Within OFR2, trigonal In3N2As [No. 156] is found to have a theoretical band gap of 0.00 eV.
Within GW (G0W0@PBEsol), monoclinic K2PbBr4 [No. 12] is found to have a theoretical band gap of 4.40 eV.
Within r2SCAN meta-GGA, orthorhombic GaAlNSb [No. 31] (remark: doubtful: it relaxed to a cell whose proportions differ from the given one's by over 8%) is found to have a theoretical band gap of 0.00 eV.
Within DFT-LDA, rhombohedral Mo2Ru4AgAl [No. 166] (-1.2% [0001] uniaxial strain) is found to have a theoretical band gap of 0.00 eV.
Within HISS, rhombohedral Y2In2AlN5 [No. 166] (under +3% shear between [0001] and [11-20]) is found to have a theoretical band gap of 3.00 eV.
tetragonal Ti2Cu3Ga [No. 123] (using the Ti2Ru3Ga cell parameters) was studied in HSE06 hybrid DFT, where its theoretical band gap equals 0.00 eV.
monoclinic HfZrNiS4 [No. 8] was studied in HSE06 hybrid DFT, where its theoretical band gap equals 0.85 eV.
Within HSE06 hybrid DFT, LiGaSe2 [P3m1] is found to have a theoretical band gap of 0.88 eV. Experimentally, LiGaSe2 (Pna21) has a band gap of 3.66 eV (at 80 K, from the optical absorption edge, on a single crystal).
tetragonal MgGaN [No. 129] was studied in HSE06 hybrid DFT, where its theoretical band gap equals 0.00 eV.
Within HSE06 hybrid DFT, hexagonal HfAgIn [No. 194] is found to have a theoretical band gap of 0.00 eV.
monoclinic CsBiN [No. 12] (ε_biax = +2% in the (010) plane) was studied in HSE06 hybrid DFT (remark: doubtful: it relaxed to a cell whose proportions differ from the given one's by over 8%), where its theoretical band gap equals 0.00 eV.
orthorhombic Nb2Au3 [No. 69] was studied in HSE06 hybrid DFT, where its theoretical band gap equals 0.00 eV.
Within rVV10, orthorhombic VNO2F6 [No. 65] (pressure: 2 GPa) (remark: doubtful: it relaxed to a cell whose proportions differ from the given one's by over 8%) is found to have a theoretical band gap of 3.00 eV.
SnGe2S6 [Fdd2] was studied in HSE06 hybrid DFT, where its theoretical band gap equals 3.45 eV.
Within GFN1-xTB (tight binding), TiSi6C7 [R3m] is found to have a theoretical band gap of 0.45 eV.
Within HSE03, trigonal ordered HgS0.25Se0.25Te0.5 [No. 156] is found to have a theoretical band gap of 0.00 eV.
Within vdW-DF3-opt2, brownmillerite barium indate (ε = +2.4% along [100], all other strain components zero) is found to have a theoretical band gap of 0.76 eV. Measurements on Ba2In2O5 (Ima2) find an optical gap of 2.94 eV (at an unstated temperature, by diffuse reflectance spectroscopy, on a polycrystal).
monoclinic BaSiTe3 [No. 12] was studied in MGGAC, where its theoretical band gap equals 1.71 eV.
cubic ordered Ge0.5Si2.5N4 [No. 216] was studied in evGW0@r2SCAN, where its theoretical band gap equals 5.15 eV.
Within HSE06 hybrid DFT, rhombohedral ordered Mg0.5Cd0.5SnO3 [No. 146] is found to have a theoretical band gap of 3.18 eV.
Within HSE06 hybrid DFT, monoclinic Cu2HgSiSSe3 [No. 8] is found to have a theoretical band gap of 1.17 eV.
Within DD-r2SCANH, cubic Rb2PbZnF6 [No. 225] is found to have a theoretical band gap of 7.75 eV.
tetragonal Cr2Tl [No. 139] was studied in mBEEF, where its theoretical band gap equals 0.00 eV.
cubic Mn2CoAl [No. 216] (+1% [001] uniaxial strain) was studied in DFT (PBEsol) (remark: doubtful), where its theoretical band gap equals 0.00 eV.
orthorhombic zinc silicon nitride [No. 33] (under +3.6% shear between [001] and [100]) was studied in vdW-DF-cx, where its theoretical band gap equals 3.50 eV.
Within HSE06 hybrid DFT, tetragonal ordered Sc0.5In0.25Al0.25N [No. 99] (ε_biax = +2.25% in the (001) plane) is found to have a theoretical band gap of 1.38 eV.
monoclinic ordered Cd0.25Hg0.25Zn0.5Te0.5Se0.5 [No. 3] was studied in PBE0, where its theoretical band gap equals 1.71 eV.
C16 Zr2Ni [I4/mcm] was studied in r2SCAN meta-GGA, where its theoretical band gap equals 0.00 eV. In experiments on Zr2Ni (I4/mcm), the band gap is 0 eV (a metal, no gap).
Within DSH, rhombohedral BaGeF6 (barium hexafluorogermanate) [No. 166] (using the BaSiF6 cell parameters) is found to have a theoretical band gap of 12.48 eV.
Within r2SCAN meta-GGA, Ga2Al4AsSb5 [P3m1] is found to have a theoretical band gap of 0.63 eV.
tetragonal RbF2 [No. 139] (+1% [100] uniaxial strain) was studied in AM05, where its theoretical band gap equals 0.00 eV.
Within B1WC, HfTi2S6 [P-31m] (-1.5% biaxial strain in the (0001) plane) is found to have a theoretical band gap of 0.92 eV.